Ba2HfS4 (I4/mmm): calculated and measured properties

Lattice constant a
- calculated, PBEsol: 4.891 Å
- calculated, r2SCAN: 4.947 Å
- calculated, PBE: 4.964 Å
- calculated, HSE06: 4.931 Å
- lab: 4.834 Å (powder X-ray diffraction)

Lattice constant c
- calculated, PBEsol: 15.55 Å
- calculated, PBE: 15.78 Å
- calculated, r2SCAN: 15.8 Å
- calculated, HSE06: 15.72 Å
- lab: 15.842 Å (powder X-ray diffraction)